When Y₂Ge₃O₉ [P6₃/mcm] is calculated with HSE06, the theoretical direct band gap is 5.50 eV, the ρ_calc is 4.41 g/cm^3 and the energy relative to the most stable decomposition products is 76 meV/atom.
When Bi₁₁In₂₀GaSe₄₈ [F222] is calculated with HSEsol, the theoretical direct band gap is 1.54 eV, the theoretical SOC-corrected band gap is 1.25 eV, the ρ_calc is 6.26 g/cm^3 and the energy relative to the most stable decomposition products is 101 meV/atom.
In experiments on K2Ti4O9 (C2/m), the band gap is 3.54 eV (optical absorption edge). We ran HSE06 on K2Ti4O9 [C2/m] and found that its theoretical direct band gap is 4.89 eV.
Experimentally, MnGa2Se4 (I-4) has a band gap of 2.67 eV (defective chalcopyrite, single crystal, 0 K, temperature-dependent optical absorption) and an optical gap of 2.5 eV (at 298 K, from a Tauc plot of absorption, on a single crystal). We ran HSE06 on MnGa₂Se₄ (manganese selenogallate) [I-4] and found that its theoretical direct band gap is 2.70 eV and its theoretical SOC-corrected band gap is 2.65 eV.
We ran HSE06 on CdZn₄Te₄S [Imm2] and found that its theoretical direct band gap is 1.95 eV and its theoretical SOC-corrected band gap is 1.73 eV.
We ran HSE06 on Ba3Hf2O7 [I4/mmm] and found that its theoretical direct band gap is 5.28 eV, its theoretical SOC-corrected band gap is 5.16 eV, its ρ_calc is 7.72 g/cm^3 and its energy relative to the most stable decomposition products is -1 meV/atom.
We ran HSE06 on Cd₄BeTe₅ [P3m1] and found that its theoretical direct band gap is 1.66 eV and its theoretical SOC-corrected band gap is 1.35 eV.
We ran HSE06 on Cu₂ZnGeTeS₃ [Cm] and found that its theoretical direct band gap is 1.13 eV.
When Cu2ZnGeS4 (I-4) is measured, the band gap is 2.25 eV (single crystal, spectroscopic ellipsometry at room temperature). When kesterite CZGeS [I-4] is calculated with HSE06, the theoretical direct band gap is 1.91 eV.
We ran HSE06 on BeZnSi₂As₄ [I-4] and found that its theoretical direct band gap is 1.76 eV and its theoretical SOC-corrected band gap is 1.65 eV.
We ran HSE06 on Ba3SnS4 [Pm-3m] and found that its theoretical direct band gap is 1.44 eV and its theoretical SOC-corrected band gap is 1.11 eV.
When Zr2Se3S3 [Pm] is calculated with HSE06, the theoretical direct band gap is 1.24 eV and the theoretical SOC-corrected band gap is 1.11 eV.